DFT results

SevenNet-0 (machine-learned potential) predicts that Al7InO12 (Pm) (remark: without LO-TO splitting) has a highest optical phonon frequency at Γ of 846 cm^-1.
PBEsol gives Sr2SiF8 (C2/m) (+3% uniaxial deformation along [001], cell otherwise fixed) (remark: without LO-TO splitting) a highest optical phonon frequency at Γ of 780 cm^-1.
PET-MAD-S 1.6 (machine-learned potential) gives CsRbK2OI2 (I4mm) (remark: without LO-TO splitting) a highest optical phonon frequency at Γ of 259 cm^-1.
PBEsol gives HfMnRu2 (P4/mmm) (fixed NbMnRu2 cell) (remark: without LO-TO splitting) a highest optical phonon frequency at Γ of 261 cm^-1.
PBEsol predicts that Na2TlPSe4 (I-42m) (remark: without LO-TO splitting) has a highest optical phonon frequency at Γ of 411 cm^-1.
r2SCAN gives ZrAgZn (P-6m2) (remark: without LO-TO splitting) a highest optical phonon frequency at Γ of 189 cm^-1.
HSE06 predicts that TiCu2Al (Fm-3m) (+1.6% biaxial strain in (001), no Poisson relaxation) (remark: without LO-TO splitting) has a highest optical phonon frequency at Γ of 280 cm^-1.
LDA gives CsAcSe2 (P6_3/mmc) (remark: without LO-TO splitting) a highest optical phonon frequency at Γ of 167 cm^-1.
r2SCAN predicts that CsLiGeF6 (P312) (fixed RbLiGeF6 cell) (remark: without LO-TO splitting) has a highest optical phonon frequency at Γ of 630 cm^-1.
PBEsol predicts that In2Hf2O7 (C2/m) (remark: without LO-TO splitting) has a highest optical phonon frequency at Γ of 910 cm^-1.
r2SCAN predicts that Ba4MnZn3Ge4 (I-42m) (remark: without LO-TO splitting) has a highest optical phonon frequency at Γ of 194 cm^-1.
HSE06 predicts that LaLi5F8 (I-4m2) (remark: without LO-TO splitting) has a highest optical phonon frequency at Γ of 544 cm^-1.
When Sb2Te3 (rhombohedral, R-3m) is measured, the highest zone-centre phonon is 165 cm⁻¹ (Raman spectroscopy). MACE-MPA-0 (machine-learned potential) predicts that Sb2Te3 (antimony telluride) (P2_1/m) (remark: without LO-TO splitting) has a highest optical phonon frequency at Γ of 166 cm^-1.
PBEsol gives V2MoO8 (Cmm2) (remark: without LO-TO splitting) a highest optical phonon frequency at Γ of 970 cm^-1.
r2SCAN gives Be2PN3 (Cmc2_1) (under 10 GPa) (remark: without LO-TO splitting) a highest optical phonon frequency at Γ of 1065 cm^-1.
PET-OMAD-S (machine-learned potential) predicts that BiGaS3 (P21/m) (remark: without LO-TO splitting) has a highest optical phonon frequency at Γ of 399 cm^-1.